Simulation summary

B20 cobalt monosilicide ((001) biaxial strain, ε∥ = +3.6%, ε⊥ = 0) was studied in DFT (PBEsol), where its lowest optical phonon at the zone centre (negative if imaginary) equals 154.7 cm⁻¹. Within PET-MAD-S 1.6 (machine-learned potential), Cu6TaNbTe8 in P-42m is found to have a lowest optical phonon at the zone centre (negative if imaginary) of 32.51 cm⁻¹. rhombohedral AsI3 in R-3 (on the lattice of SbI3) was studied in PBE+D3(BJ), where its lowest optical phonon at the zone centre (negative if imaginary) equals 35.03 cm⁻¹, its mean electronic relative permittivity equals 7.141, its long-wavelength refractive index (mean over directions) equals 2.672 and its birefringence (extraordinary less ordinary index) equals -0.471. In experiments on unstrained AsI3 (D0_5 type, R-3), the refractive index is 2.59 (single crystal, in the basal plane). In experiments on unstrained AsI3 (R-3), the electronic permittivity is 4.8 (in the basal plane). HfGeSi2Se8 in No. 156 was studied in MACE-MPA-0 (machine-learned potential), where its lowest optical phonon at the zone centre (negative if imaginary) equals -64.69 cm⁻¹. Within DFT (PBE), AlCu in No. 123 ((110) biaxial strain, ε∥ = +2%, ε⊥ = 0) is found to have a lowest optical phonon at the zone centre (negative if imaginary) of 192.6 cm⁻¹. ordered Ca0.5Sr0.5HfO3 in No. 123 (pressurized to 3 GPa) was studied in PET-OMat-S (machine-learned potential), where its lowest optical phonon at the zone centre (negative if imaginary) equals -128.6 cm⁻¹. Within PET-MAD-S 1.6 (machine-learned potential), zinc germanium dinitride in No. 160 (biaxially strained by +1.6% in the (0001) plane) is found to have a lowest optical phonon at the zone centre (negative if imaginary) of 133.2 cm⁻¹. Within PET-MAD-S 1.6 (machine-learned potential), Mg2Hg3STe4 in Cm is found to have a lowest optical phonon at the zone centre (negative if imaginary) of 20.78 cm⁻¹. A 2D sheet of WSeTe was studied in r2SCAN meta-GGA, where its lowest optical phonon at the zone centre (negative if imaginary) equals 140.4 cm⁻¹. Within r2SCAN meta-GGA, ordered Ga0.5Al0.5Ru in No. 225 (at the lattice parameters of GaNi2Al) is found to have a lowest optical phonon at the zone centre (negative if imaginary) of 239.0 cm⁻¹. w-indium mononitride (biaxially strained by -0.5% in the (11-20) plane) was studied in DFT (PBEsol), where its lowest optical phonon at the zone centre (negative if imaginary) equals 83.01 cm⁻¹. Within LDA+U, GeTiO4 in Cmmm is found to have a lowest optical phonon at the zone centre (negative if imaginary) of 137.6 cm⁻¹. Within DFT (PBEsol), β-moly disilicide in No. 180 (biaxially strained by +2.4% in the (0001) plane) is found to have a lowest optical phonon at the zone centre (negative if imaginary) of 188.7 cm⁻¹. Within PET-OMAD-S (machine-learned potential), TaIr2WO8 in Cmm2 (remark: doubtful: it relaxed to a cell whose proportions differ from the given one's by over 8%) is found to have a lowest optical phonon at the zone centre (negative if imaginary) of 132.3 cm⁻¹. Within PET-MAD-S 1.6 (machine-learned potential), a 2D sheet of cadmium diiodide is found to have a lowest optical phonon at the zone centre (negative if imaginary) of 50.57 cm⁻¹. Ag2TaNbO6 in R3 was studied in DFT (PBE), where its lowest optical phonon at the zone centre (negative if imaginary) equals 63.49 cm⁻¹. S in P3221 was studied in PET-OMat-S (machine-learned potential), where its lowest optical phonon at the zone centre (negative if imaginary) equals 25.62 cm⁻¹. Within PET-OMAD-S (machine-learned potential), Ti4Ta3VC8 in No. 12 is found to have a lowest optical phonon at the zone centre (negative if imaginary) of 136.0 cm⁻¹. AlB2N2P in No. 8 was studied in rVV10, where its lowest optical phonon at the zone centre (negative if imaginary) equals -65.31 cm⁻¹. ordered Cd0.75Zn0.25Se in No. 215 was studied in PET-MAD-S 1.6 (machine-learned potential), where its lowest optical phonon at the zone centre (negative if imaginary) equals 42.59 cm⁻¹. cubic rubidium silicofluoride (+1% strain along [001], no Poisson relaxation) was studied in DFT (PBE), where its lowest optical phonon at the zone centre (negative if imaginary) equals 46.75 cm⁻¹, its mean electronic relative permittivity equals 1.869, its long-wavelength refractive index (mean over directions) equals 1.367 and its birefringence (extraordinary less ordinary index) equals 0.000. Measurements on unstrained Rb2SiF6 (Fm-3m) find a refractive index of 1.3534 (at 589 nm). Within MACE-MPA-0 (machine-learned potential), BaAl2HfO6 in No. 11 is found to have a lowest optical phonon at the zone centre (negative if imaginary) of -176.0 cm⁻¹. InBNAs in P-6m2 was studied in r2SCAN+D3(BJ), where its lowest optical phonon at the zone centre (negative if imaginary) equals 29.72 cm⁻¹. ordered CdSe0.5Te0.5 in No. 115 (biaxially strained by +2% in the (001) plane) was studied in PET-MAD-S 1.6 (machine-learned potential), where its lowest optical phonon at the zone centre (negative if imaginary) equals 39.85 cm⁻¹.